Simulation summary

PET-OMat-S (machine-learned potential) run on ordered GeS₀.₂₅Se₀.₇₅ (space group R-3m, #166) finished: energy of formation = -0.20 eV per atom
r²SCAN run on C15 V₂Ta (space group Fd-3m, #227), -2% uniaxial strain along [110] finished: lowest optical phonon at the zone centre (negative if imaginary) = 149.2 cm⁻¹
CHGNet 0.3.0 (machine-learned potential) run on NiSi₂ (nickel disilicide) (space group Fm-3m, #225), -1.5% biaxial strain in the (110) plane finished: volume = 13.0 Å³ per atom [measured: unstrained NiSi2 (Fm-3m): volume = 13.17 Å³/atom (diffraction)]
r²SCAN run on ordered Mg₀.₂₅Hg₀.₂₅Zn₀.₅Te (space group P3m1, #156) finished: energy of formation = -0.57 eV per atom